First-principles data

formula & space group & system & observed & theory & mean atomic volume [Å^3/atom] \\
\hline
α-cesium tin triiodide & Pm$\bar{3}$m, no. 221 & -0.8% uniaxial strain parallel to [001] & unstrained CsSnI3 (Pnma): volume = 43.59 Å³/atom (300 K, diffraction) & PET-OMAD-S (machine-learned potential) & 45 \\
Rb$_2$CuSbCl$_6$ & P$\bar{3}$m1, no. 164 & - & - & DFT-PBEsol & 27 \\
SnZnO2 & C2/m & - & - & rev-vdW-DF2 & 15 \\
In$_2$GaAlAs$_4$ (indium gallium aluminum arsenide) & P$\bar{4}$m2, no. 115 & - & - & PET-OMat-S+D3(BJ) (machine-learned potential) & 26 \\